First-principles data

Compound, Symmetry, System, Method, Theoretical lowest direct bandgap [eV], experimental value
beta-GaAlO3, C2/m, "(100) surface, 6.0 Å film", DFT (PBEsol), 3.028, "GaAlO3 (alloy, R-3c): band gap 6.45 eV (film, XPS energy-loss onset)"
rhombohedral ordered Cd0.5Zn0.5S0.5Se0.5(11-20), R3m, 4.1 Å thick, HSE06@PBE, 3.184, "Cd0.5Zn0.5S0.5Se0.5 (wurtzite, P63mc): band gap 2.43 eV (film, 300 K, optical transmission)"